DFT results

compound; symmetry; functional; result; measured
calcium vanadium oxide Ca3V2O7; Cmc21, No. 36; HSE06, on the structure from r2SCAN+U; ion-clamped dielectric constant 4.98; -
iseite (Mn2Mo3O8); -; HSE06, on the structure from r2SCAN; ion-clamped dielectric constant 5.96; electronic permittivity = 4 (single crystal, along c, oscillator fit of polarised infrared reflectivity)
ZrSnO4; P2/c; r2SCAN; "ion-clamped dielectric constant 4.38; lowest optical phonon frequency at Γ 135 cm-1; highest Γ-point phonon frequency including LO–TO splitting 753 cm-1; mean infrared-active phonon frequency 256 cm-1"; -
pyrite-type MgSe2; -; r2SCAN; ion-clamped dielectric constant 6.48; -
Ba3SiO5; I4/mcm, No. 140; r2SCAN; "ion-clamped dielectric constant 3.55; lowest optical phonon frequency at Γ 43 cm-1; highest Γ-point phonon frequency including LO–TO splitting 953 cm-1"; -
normal spinel MnGa2O4; -; HSE06; "ion-clamped dielectric constant 3.73; lowest optical phonon frequency at Γ 138 cm-1; highest Γ-point phonon frequency including LO–TO splitting 713 cm-1"; -
rhombohedral Ba2BiSbO6; -; r2SCAN; "ion-clamped dielectric constant 4.90; lowest optical phonon frequency at Γ 25 cm-1; highest Γ-point phonon frequency including LO–TO splitting 685 cm-1"; -
Ruddlesden–Popper Sr4Ti3O10; -; r2SCAN; "ion-clamped dielectric constant 5.09; lowest optical phonon frequency at Γ 51 cm-1; highest Γ-point phonon frequency including LO–TO splitting 751 cm-1"; electronic permittivity = 4.7 (powder, infrared reflectivity fit)
Ga2Si2O7; P21/c, No. 14; r2SCAN; "ion-clamped dielectric constant 3.04; lowest optical phonon frequency at Γ 101 cm-1; highest Γ-point phonon frequency including LO–TO splitting 1235 cm-1"; -
ThGeO4; I41/amd; HSE06; "ion-clamped dielectric constant 3.54; lowest optical phonon frequency at Γ 111 cm-1; highest Γ-point phonon frequency including LO–TO splitting 843 cm-1"; -
beta-LaSc3(BO3)4; -; HSE06; "ion-clamped dielectric constant 3.29; lowest optical phonon frequency at Γ 45 cm-1; highest Γ-point phonon frequency including LO–TO splitting 1438 cm-1"; -
Mn3WO6; R-3; HSE06, on the structure from r2SCAN+U; ion-clamped dielectric constant 4.75; -
barium strontium lanthanum fluoride Ba3SrLa8F32; P1, No. 1; PBE0; "ion-clamped dielectric constant 2.53; lowest optical phonon frequency at Γ 53 cm-1; highest Γ-point phonon frequency including LO–TO splitting 454 cm-1"; -
strontium nickel oxide SrNi4O8; R-3m, No. 166; HSE06, on the structure from r2SCAN+U; ion-clamped dielectric constant 5.83; -
aluminum vanadium oxide AlVO3; R-3, No. 148; HSE06; "ion-clamped dielectric constant 4.17; lowest optical phonon frequency at Γ 248 cm-1; highest Γ-point phonon frequency including LO–TO splitting 821 cm-1"; -
Zn4Te3Se; P-43m, No. 215; r2SCAN; ion-clamped dielectric constant 7.52; -